## monoclinic C4H6 (C2/m, #12)
RPA@r2SCAN results
heat of formation: 0.07 eV/atom

## tetragonal TaPd (P4/nmm, #129), under biaxial strain of +3% in the (001) plane, other dimensions fixed
hybrid DFT (HSE06) results
computed VBM–CBM gap: 0.00 eV

## tetragonal K3In2Br5 (I4/mmm, #139)
rSCAN results
CBM effective mass: 0.36 m0

## CrRu3Al2 (Cmmm)
SevenNet-0 (machine-learned potential) results
remark: without LO-TO splitting
highest-frequency Γ mode without LO–TO splitting: 335 cm-1

## tetragonal GdAu2Si2 (P4/nmm, #129)
DFT-PBEsol results
heat of formation: -0.63 eV/atom

## tetragonal CaPbMo2O8 (I-4, #82)
BEEF-vdW results
lowest q = 0 optical phonon frequency ν_opt (minus sign if imaginary): 75.49 cm-1
strong-absorption edge at α = 10 × 10⁴ cm⁻¹: 3.261 eV
reflectance (589 nm): 17.53 %
RI at 589 nm: 2.440
extinction coefficient at 589 nm: 0.000
RI at 193 nm: 2.485

## tetragonal Sc4Mn4PbSi3 (I4mm, #107), AFM stacking of FM (110) layers
rMS-RPBEl results
remark: doubtful: it includes the strain energy of another functional's geometry
total energy relative to the ferromagnetically initialized calculation: 329.3 meV per Mn atom

## CuSnCl3 (Pm)
RS-DDH results
computed minimum vertical band gap: 4.112 eV

## KNa3I4 (Cmmm)
SevenNet-0 (machine-learned potential) results
remark: without LO-TO splitting
highest-frequency Γ mode without LO–TO splitting: 139 cm-1

## trigonal CsCdCoH6 (P312, #149)
AM05 results
remark: doubtful
directionally averaged hole effective mass (harmonic mean): 8.201 m0

## orthorhombic CsPbI3 (Cmcm, #63)
DFT-PBEsol results
V/N: 44.4 A^3/atom
measured: CsPbI3 (Pnma): volume = 47.46 Å³/atom (295 K, diffraction)

## orthorhombic NbPdSi (Pnma, #62), under biaxial strain of +2% in the (001) plane, other dimensions fixed
DFT-PBEsol results
computed VBM–CBM gap: 0.00 eV

## orthorhombic Zn2GaMg (Pmma, #51)
WC results
D(E) averaged from about 0.2 eV below to about 0.2 eV above EF: 0.311 states/eV per atom

## trigonal In4B2P5Sb (P3m1, #156)
PET-OMat-S (machine-learned potential) results
single-crystal elastic constant C11: 61.36 GPa
single-crystal elastic constant C12: 36.94 GPa
single-crystal elastic constant C13: 71.80 GPa
single-crystal elastic constant C33: 99.76 GPa
single-crystal elastic constant C44: 18.43 GPa

## rock-salt GaN (Fm-3m, #225), ε_biax = +0.75% in the (110) plane
hybrid DFT (HSE06) results
computed minimum vertical band gap: 4.003 eV
strain energy per atom: 1.868 meV atom⁻¹
avg. in-plane stress (+ = tension): 4.262 GPa
measured: unstrained GaN (2H, P63mc): band gap = 3.4 eV

## Mg2PN3 (Cmc21), +1.2% uniaxial strain along [010]
DFT (r2SCAN) results
computed minimum vertical band gap: 5.025 eV

## orthorhombic Co4Ni (Immm, #71), ε_biax = -1% in the (100) plane
PET-OMat-S (machine-learned potential) results
strain energy per atom: 2.534 meV atom⁻¹
avg. in-plane stress (+ = tension): -3.764 GPa

## orthorhombic BaCa2Pb (Cmcm, #63)
WC results
D(E) averaged from about 0.2 eV below to about 0.2 eV above EF: 0.571 states/eV per atom

## monoclinic CsK2TlCl4 (P2/m, #10), ε_biax = +1.5% in the (010) plane
PET-OMat-S (machine-learned potential) results
V/N: 36.5 A^3/atom

## monoclinic CF4 (C2/c, #15), P = 8 GPa
r2SCAN+D3(BJ) results
V/N: 9.2 A^3/atom

## Gd6TaO12 (R-3)
hybrid DFT (HSE06) results
highest spin magnetic moment among all atomic sites: 6.837 μ_B

## monoclinic B6As5Sb (Pm, #6)
DFT (r2SCAN) results
V/N: 14.4 A^3/atom

## monoclinic CsVAs2O7 (C2, #5), ε_biax = +3% in the (010) plane
hybrid DFT (HSE06) results
highest spin magnetic moment among all atomic sites: 1.877 μ_B

## tetragonal WRu8 (I4/mmm, #139)
LAK results
D(E) averaged from about 0.2 eV below to about 0.2 eV above EF: 1.041 states/eV per atom